ScGeBiTe4 in R3m, sheet, 1 layer by evGW0@r²SCAN -> computed band gap 1.53 eV
SiGe2N4 in P21/m, (010) surface, 6.0 Å film by HSE06@PBE -> computed band gap 2.67 eV
FeAsSe in P21/c, (010) surface, 11.6 Å film by HISS -> computed band gap 0.42 eV [lab value: bulk FeAsSe (P21/c): band gap 0.6 eV (Arrhenius slope of resistivity)]
(110)-oriented fergusonite lutetium niobate surface, 14.0 Å thick by PBEsol -> computed band gap 3.37 eV
Zr$_4$PtCu in #123 by HSE06 -> computed band gap 0.00 eV
CaSn$_2$Te$_3$, (001) film, ~13 Å slab cut parallel to {110} of the cubic parent structure, with S occupying the outermost Te sites by HSE06 -> computed band gap 1.10 eV
CaZrIr2 in P4/mmm, (110) surface, 4.5 Å film by r2SCAN -> computed band gap 0.00 eV
(110)-oriented NbFeIrAl surface in #216, 6.4 Å thick by PBEsol (remark: doubtful) -> computed band gap 0.00 eV
Li4ZnCdGe2S8 in Amm2 by HSE06 -> computed band gap 3.39 eV
indium arsenide (InAs) in #136, (001) surface, 4.3 Å thick by HSEsol -> computed band gap 2.27 eV [lab value: bulk InAs (F-43m): band gap 0.36 eV (300 K)]
(010)-oriented InSn$_5$ surface in #65, 7.2 Å thick by LDA -> computed band gap 0.00 eV
Ag$_2$Cu$_3$, (101) film, thickness ≈ 8 Å, Ir substituted for the outermost Ag by r2SCAN -> computed band gap 0.00 eV
NbPt3Al2 in P4/mmm, (110) surface, 8.0 Å film by HSE06 -> computed band gap 0.00 eV
(10-10)-oriented Sc$_6$ZnTe$_2$ surface in #189, 6.7 Å thick by BEEF-vdW -> computed band gap 0.00 eV
Cd$_4$SeTe$_2$S in #6 by PBE0@PBE -> computed band gap 1.52 eV
Rh$_2$Co$_3$Ru in #2 by PBEsol+DMFT -> computed band gap 0.00 eV
(110)-oriented Y$_5$Ag surface in #123, 7.5 Å thick by HSE06 -> computed band gap 0.00 eV
U3ReO12 in Im-3m by PBEsol (remark: doubtful) -> computed band gap 0.00 eV
(111)-oriented Y$_6$Al$_2$C surface in #225, 5.5 Å thick by HSE06 -> computed band gap 0.00 eV
(001)-oriented A15 molybdenum surface, 8.1 Å thick by HSE06 -> computed band gap 0.00 eV [lab value: bulk Mo (Im-3m): band gap 0 eV (a metal, no gap)]
(001)-oriented Nb$_2$Ni$_7$ surface in #12, 17.6 Å thick by rMS-RPBEl -> computed band gap 0.00 eV
Li$_3$CeSb$_2$ in #164 by HSE06 -> computed band gap 0.26 eV
ZrCoCu$_2$ in #69 by LDA -> computed band gap 0.00 eV
InGaTe3 in Cc, (010) surface, 6.4 Å film by PBEsol -> computed band gap 0.51 eV